Simulation summary

Mg2Cd3Se3Te2 (R3m); PBEsol; calculated band gap: 0.34 eV
GaAl2N3 (No. 44); PBEsol; calculated band gap: 3.20 eV [experiment: GaAl2N3 (alloy, P63mc): band gap = 4.87 eV (film, optical transmittance and reflectance)]
ordered Rh3As1.5P0.5 (No. 42); r2SCAN; calculated band gap: 0.00 eV
AgBiOSe (No. 129); MN12-SX; calculated band gap: 1.18 eV [experiment: band gap = 0.95 eV (powder, diffuse reflectance)]